Simulation summary

[PBEsol0] ordered In0.5Al0.5N in P3m1: calculated widest gap near the Fermi level = 2.307 eV, calculated gap between filled and empty levels = 2.307 eV [experimental value: In0.5Al0.5N (alloy, wurtzite, P63mc): optical gap = 2.56 eV (film, sputtered on sapphire, degenerate n-type 10^20-10^21 cm-3, Burstein-Moss shifted)]
[PBEsol] NbSe2 (niobium diselenide) in P63/mmc, atomically thin sheet, 2 layers: calculated band gap = 0.00 eV [experimental value: bulk NbSe2 (P63/mmc): band gap = 0 eV (a metal, no gap)]
[PBEsol] IrO2 in Pa-3, (110) surface, 8.6 Å film: work function = 5.25 eV
[PBEsol] GeSi2O6 in C2, neutral germanium vacancy (V_Ge), 36-atom cell: net spin moment of the cell = 4 μB
[PBE+D3(BJ)] ordered WSe1.5S0.5 in Cm: calculated smallest direct gap = 1.360 eV
[PBE+D3(BJ)] WSSe in P-3m1, atomically thin sheet, 3 layers (remark: doubtful): ionization potential = 5.19 eV
[PBEsol] γ-magnesium orthosilicate, neutral magnesium vacancy (V_Mg), 56-atom cell, from the pure elements: defect formation energy = 8.28 eV
[HSE06@PBE] BiSbSeTe2 in R3m, atomically thin sheet, 3 layers (remark: doubtful): ionization potential = 4.79 eV
[PET-OMat-S (machine-learned potential)] ordered Co2Hf0.5Zr0.5Si2 in C2/m: energy of formation = -0.78 eV per atom
[PBE] ordered InAl0.5Ga0.5O3 in R3, aluminum-site lead (Pb_Al), 1 in 4: lattice constant a = 5.340 Å, lattice constant c = 14.18 Å, mean distance from the doped site to its 6 nearest neighbours = 2.295 Å, change in volume per atom = 6.178 %
[PBE] (10-10) t-platinum dibismuthide surface, 5.8 Å film: mean distance to the nearest neighbour = 2.721 Å, distance between the film's outermost nuclei = 4.553 Å, shortest distance between two atoms = 2.691 Å
[HSE06@PBE] (001) NaO3Cl surface in P21/m, 18.7 Å film: calculated smallest direct gap = 6.806 eV
[HSE06@PBE] alpha-quartz silica in P3121: calculated band gap = 7.67 eV [experimental value: band gap = 9.0 eV (quartz, approximate)]
[r²SCAN] ordered Zr0.5Ti0.5Si2 in Amm2, neutral silicon vacancy (V_Si) (site 3 of 4), 30-atom cell: mean outward shift of the defect site's first shell of neighbours = -0.008 Å, largest shift of a host atom = 0.061 Å
[PBE+D3(BJ)] 2H epsilon-gallium selenide, atomically thin sheet, 3 layers: cleavage energy = 0.30 J/m²
[PET-OMAD-S (machine-learned potential)] V3Hf in Cmmm: volume = 14.9 Å³ per atom
[PBEsol] (010) ordered Ga0.75Al0.25As surface in Cm, 8.1 Å film (remark: doubtful: it includes the strain energy of another functional's geometry): surface energy = 0.62 J/m²
[r²SCAN] Ti2CO6 in C222 (remark: doubtful: the cell and its end members may not have kept one structure): energy of mixing from TiO2 and CO2 in the P6222 structure = -110.0 meV/atom
[SevenNet-l3i5 (machine-learned potential)] CrZrHfN3 in P3m1, neutral chromium vacancy (V_Cr), 24-atom cell, from the pure elements: defect formation energy = 0.28 eV
[PW91] (110) Heusler MnCo2Ti surface in Fm-3m, 6.2 Å film: net moment = 1.08 μB per atom
[PBE+D3(BJ)] W2S3Se in Pm, sheet, 1 layer: mean distance to the nearest neighbour = 2.429 Å, height between the outermost atoms = 3.561 Å, lattice constant a = 3.190 Å, lattice constant b = 11.03 Å
[WC] (10-10) hexagonal cadmium telluride surface, 11.9 Å film: electron affinity = 4.02 eV [experimental value: CdTe (cubic, F-43m): electron affinity = 4.28 eV]
[PBE] Co2Nb in R-3m, cobalt-site nickel (Ni_Co) (site 2 of 2), under +0.5% of biaxial strain in the (111) plane, 25% Ni: density of states within about 0.4 eV of the Fermi level = 1.522 states/eV per atom
[PBE] LuNi2B2C (lutetium nickel borocarbide) in I4/mmm, (100) facet, 5.1 Å film: work function = 4.11 eV
[PBE] LiKTe in P4/nmm, tellurium-site arsenic (As_Te), under -1% of biaxial strain in the (001) plane, 1 in 8: lattice constant a = 4.795 Å, lattice constant c = 7.777 Å, mean distance from the doped site to its 4 nearest neighbours = 2.728 Å, change in volume per atom = -0.719 %
[GFN1-xTB (tight binding)] Ge5C in P-1: density of states within about 0.4 eV of the Fermi level = 0.090 states/eV per atom
[optB88-vdW] ordered W0.5Mo0.5SeTe in P3m1, selenium-site antimony (Sb_Se) (next to 3 Mo), 1 in 8 (remark: doubtful: it includes the strain energy of another functional's geometry): substitution energy = 1.86 eV
[r2SCAN+D3(BJ)] ordered MoS0.5Se1.5 in P-6m2, neutral selenium vacancy (V_Se) (site 1 of 3), 36-atom cell, from the pure elements: defect formation energy = 3.03 eV
[PBE] CuH2AsO4 in Pna21: lattice constant a = 7.155 Å, lattice constant b = 8.188 Å, lattice constant c = 7.088 Å
[rev-vdW-DF2] TaWSe4 in P-6m2: lattice constant a = 3.375 Å, lattice constant c = 13.00 Å
[SevenNet-l3i5 (machine-learned potential)] InGaO3 in R-3, (0001) surface, 9.5 Å film: surface energy = 0.96 J/m²
[WC] Ni2ZnGa in P4/mmm, (110) surface, 10.1 Å film: density of states within about 0.2 eV of the Fermi level = 0.564 states/eV per atom